First-principles data

corundum-type Ga2O3 by r2SCAN -> density 6.46 g/cm³, energy above competing phases 18 meV/atom, cohesive energy 4.91 eV/atom; vs measured: density 6.4 g/cm³ (α); Ga2O3 (C2/m): cohesive energy 4.94 eV per atom (heats of formation)
ZrGeO4 (space group I41/a) by r2SCAN -> formation energy -2.80 eV/atom
RbYS2 (space group R-3m) by r2SCAN -> static dielectric constant 10.9
CuI (space group P-3m1, no. 164) by HSE06+D3 -> volume 25.3 Å³/atom; vs measured: CuI (F-43m): volume 27.74 Å³/atom (diffraction)
ZrTiN2 (space group R-3m) by anisotropic Eliashberg theory in PBEsol -> superconducting temperature by anisotropic Eliashberg theory 9.5 K
KTa(BO3)2 (space group R-3, no. 148), gap: G0W0 by the Bethe-Salpeter equation (on r²SCAN's bands, from G0W0's gap) -> computed photon energy of the first bright exciton (counted from G0W0's gap) 5.45 eV
MgNiSn (space group F-43m, no. 216) by r2SCAN -> mean absorption of a small sphere in water from 700 to 1350 nm 5.1 μm² per μm³, mean absorption of a small sphere in water from 400 to 700 nm 27.3 μm² per μm³
Zn2P2S6 (space group C2/m) by r²SCAN+rVV10 -> Fröhlich coupling α of the electrons 1.14, binding of the electrons' large polaron 30.9 meV, Fröhlich coupling α of the holes 1.70, binding of the holes' large polaron 46.3 meV, static permittivity behind the polarons 13.4, mean energy of the longitudinal polar phonons 27 meV
MgAl2P2 (space group P63/mmc, no. 194) by HSE06 -> computed band gap 0.26 eV
SrBe2P2 (space group I4/mmm, no. 139) by r²SCAN+rVV10 -> net magnetic moment 0.00 μB/atom
Cs2Cd3As3 (space group P4/nmm, no. 129) by r2SCAN -> density 5.61 g/cm³, cohesive energy 2.08 eV/atom, states at Fermi level 0.416 per eV per atom
Er2OS2 (space group P21/c) by r2SCAN -> volume 18.6 Å³/atom
NaTlS2O6 (space group R3m, no. 160) by a learned potential, harmonic, on a structure that the potential relaxed and DFT didn't -> lowest optical phonon at Γ (negative if imaginary) by a learned potential 57 cm⁻¹, highest phonon at Γ without the LO shift by a learned potential 1260 cm⁻¹, lowest phonon among the waves that double the cell (negative if imaginary) by a learned potential 35 cm⁻¹, most imaginary phonon (negative, or 0 if there is none) by a learned potential 0 cm⁻¹, top of the phonon spectrum by a learned potential 1319 cm⁻¹, mean phonon frequency by a learned potential 442 cm⁻¹
Na13Sn3Se2 (space group I4/mmm, no. 139) by r2SCAN -> volume 27.7 Å³/atom
KLuZn2Ge2 (space group P-6m2, no. 187) by r2SCAN -> density 5.81 g/cm³, cohesive energy 3.02 eV/atom, states at Fermi level 0.46 per eV per atom
SiS4 (space group I-42d) by r2SCAN (remark: with a line 82% as strong at 272 cm⁻¹) -> strongest Raman line between 120 and 400 cm⁻¹ 192 cm⁻¹
CaNi2As2 (space group I4/mmm, no. 139) by r2SCAN -> ratio of the second-greatest to the greatest of the three principal plasma energies 0.76, mean ε2 of the transitions between bands from 800 to 2500 nm 17.6, mean absorption of a small sphere in water from 700 to 1350 nm 8.4 μm² per μm³, mean absorption of a small sphere in water from 400 to 700 nm 23.5 μm² per μm³
Cu2WSe4 (space group P-42m, no. 111) by r²SCAN+rVV10 -> volume 23.9 Å³/atom
NaCaN (space group P4/nmm, no. 129) by r2SCAN -> net magnetic moment 0.00 μB/atom
ZrNi2Si2 (space group I4/mmm, no. 139) by r2SCAN -> density 6.48 g/cm³, cohesive energy 5.71 eV/atom, states at Fermi level 0.511 per eV per atom
2H-LiNbS2 by r²SCAN, at 300 K with vibrations -> volume at 300 K with vibrations by r2SCAN 16.10 Å³ per atom; vs measured: volume 15.49 Å³/atom (diffraction)
double perovskite Cs2BiInBr6 (space group Fm-3m) by r²SCAN+rVV10 -> density-of-states mass of the electrons 0.85 mₑ, electron mass in the lightest direction 0.29 mₑ, electron mass in the heaviest direction 0.29 mₑ, electrons' distance to the next band at their edge 0.00 eV, density-of-states mass of the holes 0.06 mₑ, hole mass in the lightest direction 0.06 mₑ
ZrCl2F (space group Cmcm, no. 63) by r²SCAN+rVV10 -> density 3.25 g/cm³, energy above competing phases 162 meV/atom, cohesive energy 4.90 eV/atom, states at Fermi level 0.13 per eV per atom
Li2Mg2Pt (space group R-3m, no. 166) by r²SCAN+rVV10, for the best-conducting or the mean polarisation -> energy of the lowest plasmon for the best-conducting or the mean polarisation 8.89 eV
PbCl2 (space group Fm-3m, no. 225), temperature: 300 by PET-OMAD, anharmonic (SCPH) (on a structure that the potential relaxed and DFT didn't) -> lowest static frequency in the superlattice at 300 K by SCPH in a learned potential 25 cm⁻¹, static frequency of the softest mode that doubles the cell at 300 K by SCPH in a learned potential 31 cm⁻¹, static frequency of the lowest optical mode at Γ, if it's polar, at 300 K by SCPH in a learned potential 70 cm⁻¹, anharmonicity σ at 300 K by SCPH in a learned potential 0.45, vibrational free energy at 300 K by SCPH in a learned potential -62.1 meV per atom, temperature from which it is stable by SCPH in a learned potential 0.0 K
MgAuIn (space group P-62m, no. 189) by r2SCAN -> width of the hyperbolic range of photon energy 0.00 eV, chroma C* 1, lightness L* 89, redness a* 0.00, yellowness b* -1, least plasma energy over polarisations 6.40 eV
Li2MgO2 (space group P-3m1, no. 164) by r2SCAN -> formation energy -2.35 eV/atom
LaCu4AuP2 (space group P4/mmm, no. 123) by r2SCAN -> volume 17.1 Å³/atom
Li2SnF4 (space group C2/m) by r²SCAN+rVV10 -> density 4.05 g/cm³, energy above competing phases 72 meV/atom, cohesive energy 4.27 eV/atom
Ir5CuZn2B2 (space group P4/mbm, no. 127) by a learned potential, quasi-harmonic to first order, on a structure that the potential relaxed and DFT didn't -> mean linear thermal expansion at 300 K by a learned potential 9.5 10⁻⁶/K, mean linear thermal expansion from 300 to 1000 K by a learned potential 10.1 10⁻⁶/K, mean Grüneisen parameter at 300 K by a learned potential 2.40, thermal pressure coefficient at 300 K by a learned potential 7.11 MPa/K, thermal expansion along a at 300 K by a learned potential 11.4 10⁻⁶/K, thermal expansion along b at 300 K by a learned potential 11.4 10⁻⁶/K
Heusler Ru2TiGa (space group Fm-3m, no. 225) by linear response in PBEsol -> electron-phonon coupling λ 0.47
Na2HgGe (space group Cmcm, no. 63) by r2SCAN -> volume 25.3 Å³/atom